Computed values

When W<sub>3</sub>MoSe<sub>4</sub>Te<sub>4</sub> (space group #8) is calculated with HSEsol, the calculated widest gap near the Fermi level is 1.066 eV and the calculated gap between filled and empty levels is 1.066 eV.

We ran HSE06 on an aluminum-on-silicon substitution (site 2 of 2) in ordered Ge<sub>0.5</sub>Si<sub>2.5</sub>N<sub>4</sub> (space group #82) (20% Al-doped) and found that its calculated widest gap near the Fermi level is 4.085 eV, its calculated gap between filled and empty levels is 0.000 eV, its net spin moment of the cell is 1 μB and its largest spin moment on one atom is 0.106 μB.

We ran PBEsol on GeHfO4 (space group F-43m) and found that its calculated widest gap near the Fermi level is 4.616 eV and its calculated gap between filled and empty levels is 4.616 eV.

We ran PBE0@PBE on a neutral zinc-on-cadmium antisite defect in ordered Cd<sub>0.25</sub>Zn<sub>0.75</sub>S (space group #215) (simulation box of 32 atoms) and found that its calculated widest gap near the Fermi level is 3.480 eV and its calculated gap between filled and empty levels is 3.480 eV. In experiments on Cd0.25Zn0.75S (alloy, P63mc), the band gap is 3.2 eV (film, optical absorption).

We ran mBJ on PbSnSTe (space group R3m) and found that its calculated widest gap near the Fermi level is 0.661 eV and its calculated gap between filled and empty levels is 0.661 eV.

When a neutral gallium monovacancy (next to 4 As) in Ga<sub>2</sub>AlAs<sub>2</sub>Sb (space group #44) (simulation box of 30 atoms) is calculated with PBEsol (remark: doubtful: the moment doesn't fit the electron count, so bands are partly filled on this k-mesh), the calculated widest gap near the Fermi level is 0.294 eV and the calculated gap between filled and empty levels is 0.000 eV.

We ran PBE+D3(BJ) on P substituting for S in zinc-blende ZnS (space group F-43m) (1 in 16) and found that its calculated widest gap near the Fermi level is 2.050 eV and its calculated gap between filled and empty levels is 0.000 eV. In the lab, undoped ZnS (β, F-43m) shows a band gap of 3.6 eV (0 K).

When In2S3 (space group P61) is calculated with LDA, the calculated widest gap near the Fermi level is 1.502 eV and the calculated gap between filled and empty levels is 1.502 eV. Experiment gives In2S3 (β, I41/amd) a band gap of 2.0 eV.

When ordered AlAs<sub>0.25</sub>Sb<sub>0.75</sub> (space group #8) is calculated with PBEsol, the calculated widest gap near the Fermi level is 0.759 eV and the calculated gap between filled and empty levels is 0.759 eV.

When a neutral selenium self-interstitial in dipotassium triselenide (space group #9) (simulation box of 30 atoms) is calculated with HSE06@PBE, the calculated widest gap near the Fermi level is 1.538 eV and the calculated gap between filled and empty levels is 1.538 eV.

When neutral hydrogen in an interstitial position in ordered K<sub>0.8</sub>Na<sub>0.2</sub>Cl (space group #87) (simulation box of 30 atoms) is calculated with RPBE, the calculated widest gap near the Fermi level is 2.488 eV and the calculated gap between filled and empty levels is 2.488 eV.

We ran HSE06 on a neutral sulfur self-interstitial in Al<sub>4</sub>GeSiS<sub>10</sub> (space group #31) (simulation box of 32 atoms) and found that its calculated widest gap near the Fermi level is 2.266 eV and its calculated gap between filled and empty levels is 2.266 eV.